Computed values

* WC-type MoN: MS2 volume 10.1 Å3/atom [measured: MoN (P63mc): volume 10.01 Å³/atom (diffraction)]
* Mg₂ZnO₃ (#71): PBE volume 9.8 Å3/atom
* Rb4CuAsBr3 (P-6m2): RPBE volume 46.3 Å3/atom
* ordered Ba₀.₅Ca₀.₅TiO₃ (#225): PET-OMat-S (machine-learned potential) volume 12.5 Å3/atom
* HfZrNbN3 (P-3m1): PET-OMat-S (machine-learned potential) volume 11.6 Å3/atom
* MgZnW2O6 (R3): BLYP volume 11.4 Å3/atom
* ordered RbTa₀.₅Nb₀.₅O₃ (#25): PBEsol volume 13.3 Å3/atom
* ordered Hf₀.₂₅Zr₀.₇₅O₂ (#15): PBE volume 11.5 Å3/atom
* ZrHfO4 (Pmmn): r2SCAN volume 11.1 Å3/atom
* hexagonal CdTe: Stillinger-Weber (force field) volume 34.4 Å3/atom [measured: CdTe (F-43m): volume 34.01 Å³/atom (diffraction)]
* Cr3GaB4 (Pmmm): SevenNet-l3i5 (machine-learned potential) volume 9.0 Å3/atom
* zinc-blende Si₀.₅Ge₀.₅, biaxially strained by -1.2% in the (110) plane: PET-OMAD-S (machine-learned potential) volume 20.9 Å3/atom
* L12 AuCu₃ (#221): BLYP volume 14.3 Å3/atom [measured: volume 13.08 Å³/atom (diffraction)]
* RbBr (#221), biaxially strained by +2% in the (001) plane: PBEsol+D3(BJ) volume 32.6 Å3/atom [measured: unstrained RbBr (Fm-3m): volume 40.65 Å³/atom (diffraction)]
* Al₃B₅Sb₈ (#6): PBE+D3(BJ) volume 21.2 Å3/atom
* TlInClBr (#99): PBEsol volume 27.9 Å3/atom
* hcp Hf (P63/mmc): PBEsol volume 21.5 Å3/atom [measured: volume 22.35 Å³/atom (diffraction)]
* HfSn₃C₄ (#215): PET-OMAD-S (machine-learned potential) volume 16.0 Å3/atom
* ordered AgCuCl₁.₅Br₀.₅ (#25): MACE-MPA-0 (machine-learned potential) volume 20.5 Å3/atom
* MnSe (#36), under uniaxial strain of +2% in the [010] direction: PBEsol volume 23.2 Å3/atom [measured: unstrained MnSe (P63mc): volume 24.70 Å³/atom (diffraction)]
* InS (Fm-3m): r2SCAN+D3(BJ) volume 22.0 Å3/atom [measured: InS (Pnnm): volume 23.29 Å³/atom (diffraction)]
* Sn₂CSiO₈ (#65): MACE-MPA-0 (machine-learned potential) volume 11.7 Å3/atom
* In₄GaAlN₆ (#156): PBEsol volume 13.9 Å3/atom
* HfCd₂ (#194), biaxially strained by -2% in the (0001) plane: PET-MAD-S 1.6 (machine-learned potential) volume 20.1 Å3/atom
* NbWTi₂O₈ (#44), under uniaxial strain of +1% in the [010] direction: PBE volume 11.4 Å3/atom
* ordered Cd₀.₂₅Zn₀.₇₅S₀.₂₅Te₀.₇₅ (#6), biaxially strained by +2% in the (001) plane: PBE volume 29.2 Å3/atom
* InFe₃O₆ (#146), biaxially strained by +3% in the (0001) plane: PET-OMat-S (machine-learned potential) volume 11.6 Å3/atom
* GaAl7P8 (Pm), +1% uniaxial strain along [010]: GFN1-xTB (tight binding) volume 21.7 Å3/atom
* Na₂HCl (#166), biaxially strained by +0.5% in the (10-10) plane: PET-OMat-S+D3(BJ) (machine-learned potential) volume 17.9 Å3/atom
* ZrPCl (#156): PBE+D3(BJ) volume 22.9 Å3/atom
* ScAl₂P₃ (#187): PBEsol volume 16.7 Å3/atom
* příbramite (CuSbSe₂), biaxially strained by -2% in the (010) plane: PBE volume 23.9 Å3/atom